crystal	symmetry	system	theory	result	measured
CoAuSn8	C222	-1% uniaxial strain along [100]	GGA-PBEsol	lattice parameter along the a axis 6.344 angstrom; unit-cell edge length b 11.35 angstrom; cell parameter along the c axis 6.407 angstrom; theoretical density 8.678 g/cm^3; ⟨dNN⟩ 2.682 angstrom; shortest center-to-vertex distance in the Sn coordination polyhedron 2.653 angstrom	-
orthorhombic Ag3CuIn8	C222, No. 21	-	r²SCAN	lattice parameter along the a axis 5.534 angstrom; unit-cell edge length b 9.685 angstrom; cell parameter along the c axis 9.709 angstrom; theoretical density 8.333 g/cm^3; ⟨dNN⟩ 2.856 angstrom; shortest center-to-vertex distance in the In coordination polyhedron 2.865 angstrom	-
Cs4PbSnSe6	Cm	-	GGA-PBE	lattice parameter along the a axis 15.31 angstrom; unit-cell edge length b 7.653 angstrom; cell parameter along the c axis 10.93 angstrom; theoretical density 4.235 g/cm^3; ⟨dNN⟩ 2.940 angstrom; conventional unit-cell parameter β 125.4 deg	-
hexagonal CrVSe2Te2	P-6m2, No. 187	+1.5% biaxial strain in the (0001) plane	rev-vdW-DF2	lattice parameter along the a axis 3.412 angstrom; cell parameter along the c axis 13.13 angstrom; theoretical density 6.475 g/cm^3; ⟨dNN⟩ 2.584 angstrom; shortest center-to-vertex distance in the Se coordination polyhedron 2.495 angstrom; longest Se bond length in the first coordination shell 2.495 angstrom	-
cubic Ti4CN3	Pm-3m, No. 221	at 7.5 GPa	GGA-PBEsol	lattice parameter along the a axis 4.191 angstrom; theoretical density 5.540 g/cm^3; ⟨dNN⟩ 2.095 angstrom; shortest center-to-vertex distance in the C coordination polyhedron 2.095 angstrom; longest C bond length in the first coordination shell 2.095 angstrom; dilatation ΔV/V -2.400 %	-
CaZnO2	P-4m2	+1.5% biaxial strain in the (001) plane	GGA-PBEsol	lattice parameter along the a axis 3.877 angstrom; cell parameter along the c axis 3.417 angstrom; theoretical density 4.445 g/cm^3; ⟨dNN⟩ 2.074 angstrom; shortest center-to-vertex distance in the O coordination polyhedron 2.010 angstrom; longest O bond length in the first coordination shell 2.267 angstrom	-
monoclinic NiCoB2	P2_1/m, No. 11	-1.5% uniaxial strain along [100]	GGA-PBEsol	lattice parameter along the a axis 3.822 angstrom; unit-cell edge length b 2.976 angstrom; cell parameter along the c axis 5.389 angstrom; theoretical density 7.545 g/cm^3; ⟨dNN⟩ 1.926 angstrom; shortest center-to-vertex distance in the Co coordination polyhedron 2.062 angstrom	-
orthorhombic PZT 50/50 (Pb2ZrTiO6)	Amm2, No. 38	-	GGA-PBE	lattice parameter along the a axis 8.011 angstrom; unit-cell edge length b 5.851 angstrom; cell parameter along the c axis 6.058 angstrom; theoretical density 7.597 g/cm^3; ⟨dNN⟩ 2.026 angstrom	-
monoclinic IrPt2PdSi4	Pm, No. 6	+2% biaxial strain in the (001) plane	r²SCAN	lattice parameter along the a axis 5.634 angstrom; unit-cell edge length b 3.633 angstrom; cell parameter along the c axis 5.910 angstrom; theoretical density 11.00 g/cm^3; ⟨dNN⟩ 2.417 angstrom; shortest center-to-vertex distance in the Pd coordination polyhedron 2.422 angstrom	-
CaZrAg2Pb2	P-62m	at 2 GPa	GGA-PBE	lattice parameter along the a axis 7.282 angstrom; cell parameter along the c axis 9.256 angstrom; theoretical density 8.923 g/cm^3; ⟨dNN⟩ 2.935 angstrom	-
monoclinic Mg2CdZnSe4	Pm, No. 6	-1% uniaxial strain along [100]	GGA-PBE	lattice parameter along the a axis 6.843 angstrom; unit-cell edge length b 4.240 angstrom; cell parameter along the c axis 7.346 angstrom; theoretical density 4.225 g/cm^3; ⟨dNN⟩ 2.547 angstrom; shortest center-to-vertex distance in the Se coordination polyhedron 2.479 angstrom	-
Gd2Mo2O7	Fd-3m	-	GGA-PBEsol	lattice parameter along the a axis 10.29 angstrom; theoretical density 7.539 g/cm^3; ⟨dNN⟩ 2.076 angstrom; shortest center-to-vertex distance in the Mo coordination polyhedron 2.019 angstrom; longest Mo bond length in the first coordination shell 2.019 angstrom	a = 10.366 Å (cubic pyrochlore, powder, 300 K, X-ray diffraction)
orthorhombic scandium tantalate (ScTaO4)	Cmc2_1, No. 36	-	GGA-PBEsol	lattice parameter along the a axis 3.718 angstrom; unit-cell edge length b 15.71 angstrom; cell parameter along the c axis 5.199 angstrom; theoretical density 6.338 g/cm^3; ⟨dNN⟩ 1.957 angstrom; shortest center-to-vertex distance in the O coordination polyhedron 1.843 angstrom	-
rhombohedral GdCu3S3	R-3, No. 148	-	PBE+U	lattice parameter along the a axis 6.736 angstrom; cell parameter along the c axis 19.34 angstrom	-
orthorhombic HfWO5	Pmn2_1, No. 31	-2.4% uniaxial strain along [100]	GGA-PBE	lattice parameter along the a axis 3.768 angstrom; unit-cell edge length b 3.951 angstrom; cell parameter along the c axis 13.53 angstrom; theoretical density 7.296 g/cm^3; ⟨dNN⟩ 1.901 angstrom; shortest center-to-vertex distance in the W coordination polyhedron 1.778 angstrom	-
Ta4VFe5B5	Pmmn	-	GGA-PBE	lattice parameter along the a axis 3.160 angstrom; unit-cell edge length b 17.24 angstrom; cell parameter along the c axis 5.931 angstrom	-
orthorhombic BTO	-	-0.8% biaxial strain in the (001) plane	GGA-PBEsol	lattice parameter along the a axis 3.923 angstrom; unit-cell edge length b 5.609 angstrom; cell parameter along the c axis 5.697 angstrom; theoretical density 6.177 g/cm^3; ⟨dNN⟩ 2.071 angstrom; shortest center-to-vertex distance in the Ba coordination polyhedron 2.762 angstrom	BaTiO3 (Amm2): a = 3.99, b = 5.669, c = 5.682 Å (diffraction, on the paper's own axes); unstrained BaTiO3 (phase II): density 6.02 g/cm³ (calculated density, as from X-ray cell)
pyrite-type SnO2	Pa-3	-	GGA-PBE	lattice parameter along the a axis 5.175 angstrom; theoretical density 7.223 g/cm^3; ⟨dNN⟩ 2.113 angstrom; minimum nearest-neighbour distance for Sn 2.113 angstrom	SnO2 (cassiterite, P42/mnm): density 6.95 g/cm³ (single crystal)
RuNiSi4	R-3m	-	r²SCAN	lattice parameter along the a axis 3.859 angstrom; cell parameter along the c axis 19.40 angstrom; theoretical density 5.418 g/cm^3; ⟨dNN⟩ 2.350 angstrom	-
trigonal Zn6SeS2Te3	P31m, No. 157	-	GGA-PBEsol	lattice parameter along the a axis 7.045 angstrom; cell parameter along the c axis 6.690 angstrom; theoretical density 5.302 g/cm^3; ⟨dNN⟩ 2.418 angstrom; shortest center-to-vertex distance in the Zn coordination polyhedron 2.316 angstrom; longest Zn bond length in the first coordination shell 2.629 angstrom	-
hexagonal Ge5Si	P-62m, No. 189	-	GGA-PBE	lattice parameter along the a axis 6.970 angstrom; cell parameter along the c axis 6.634 angstrom; theoretical density 4.655 g/cm^3; ⟨dNN⟩ 2.443 angstrom	-
cubic dipotassium sodium hexafluoroaluminate (K2NaAlF6)	Fm-3m, No. 225	+1.5% biaxial strain in the (111) plane	GGA-PBE	lattice parameter along the a axis 8.314 angstrom; theoretical density 2.800 g/cm^3; ⟨dNN⟩ 2.102 angstrom; shortest center-to-vertex distance in the F coordination polyhedron 1.843 angstrom; longest F bond length in the first coordination shell 1.843 angstrom; out-of-plane strain ε⊥ for the (111) orientation -1.002 %	unstrained K2NaAlF6 (cubic Fm3m elpasolite, Fm-3m): a = 8.119 Å (X-ray diffraction); unstrained K2NaAlF6 (elpasolite, Fm-3m): density 3.002 g/cm³ (calculated from X-ray cell)
cubic LiMg2Pt	Fm-3m, No. 225	-1% biaxial strain in the (111) plane	GGA-PBE	lattice parameter along the a axis 6.392 angstrom; theoretical density 6.375 g/cm^3; ⟨dNN⟩ 2.758 angstrom; shortest center-to-vertex distance in the Li coordination polyhedron 2.758 angstrom; longest Li bond length in the first coordination shell 2.796 angstrom; out-of-plane strain ε⊥ for the (111) orientation 0.488 %	-
orthorhombic Ni4ZnO5	Immm, No. 71	+3% biaxial strain in the (001) plane	GGA-PBE	lattice parameter along the a axis 3.099 angstrom; unit-cell edge length b 4.366 angstrom; cell parameter along the c axis 14.57 angstrom; theoretical density 6.404 g/cm^3; ⟨dNN⟩ 2.108 angstrom; shortest center-to-vertex distance in the Ni coordination polyhedron 2.097 angstrom	-
orthorhombic CdHgSe2	Pmn2_1, No. 31	-	GGA-PBEsol	lattice parameter along the a axis 4.328 angstrom; unit-cell edge length b 8.646 angstrom; cell parameter along the c axis 6.111 angstrom; theoretical density 6.840 g/cm^3; ⟨dNN⟩ 2.643 angstrom; minimum nearest-neighbour distance for Hg 2.655 angstrom	-
orthorhombic Pt3NiCu8	Pmmm, No. 47	-	GGA-PBEsol	lattice parameter along the a axis 3.665 angstrom; unit-cell edge length b 3.679 angstrom; cell parameter along the c axis 10.98 angstrom; theoretical density 12.92 g/cm^3; ⟨dNN⟩ 2.584 angstrom; shortest center-to-vertex distance in the Cu coordination polyhedron 2.570 angstrom	-
rhombohedral BaAg2Pb	R-3m, No. 166	-	GGA-PBEsol	lattice parameter along the a axis 4.917 angstrom; cell parameter along the c axis 16.50 angstrom; theoretical density 8.079 g/cm^3; ⟨dNN⟩ 3.009 angstrom; shortest center-to-vertex distance in the Ba coordination polyhedron 3.339 angstrom; longest Ba bond length in the first coordination shell 3.952 angstrom	-
rhombohedral Mg2AsI	R3m, No. 160	-1.5% biaxial strain in the (0001) plane	GGA-PBEsol	lattice parameter along the a axis 4.353 angstrom; cell parameter along the c axis 22.37 angstrom; theoretical density 3.397 g/cm^3; ⟨dNN⟩ 2.594 angstrom; shortest center-to-vertex distance in the I coordination polyhedron 2.927 angstrom; longest I bond length in the first coordination shell 3.321 angstrom	-
MnSbSe2I	C2/m	+3% biaxial strain in the (001) plane	GGA-PBE	lattice parameter along the a axis 13.89 angstrom; unit-cell edge length b 4.183 angstrom; cell parameter along the c axis 10.02 angstrom; theoretical density 5.276 g/cm^3; ⟨dNN⟩ 2.689 angstrom; shortest center-to-vertex distance in the Se coordination polyhedron 2.624 angstrom	MnSbSe2I (C2/m): a = 13.319, b = 4.036, c = 10.105 Å (153 K, X-ray diffraction, on the paper's own axes)
PbSn4	I-4m2	-	GGA-PBEsol	lattice parameter along the a axis 4.682 angstrom; cell parameter along the c axis 33.08 angstrom; theoretical density 6.248 g/cm^3; ⟨dNN⟩ 2.856 angstrom	-
orthorhombic InGa2PAs2	Imm2, No. 44	-1% biaxial strain in the (001) plane	GGA-PBEsol	lattice parameter along the a axis 3.996 angstrom; unit-cell edge length b 4.013 angstrom; cell parameter along the c axis 17.42 angstrom; theoretical density 5.172 g/cm^3; ⟨dNN⟩ 2.439 angstrom; shortest center-to-vertex distance in the Ga coordination polyhedron 2.385 angstrom	-
orthorhombic MnFe2	Cmmm, No. 65	+1.5% biaxial strain in the (001) plane	GGA-PBE	lattice parameter along the a axis 4.058 angstrom; unit-cell edge length b 8.503 angstrom; cell parameter along the c axis 3.974 angstrom; theoretical density 8.072 g/cm^3; ⟨dNN⟩ 2.429 angstrom; shortest center-to-vertex distance in the Mn coordination polyhedron 2.417 angstrom	-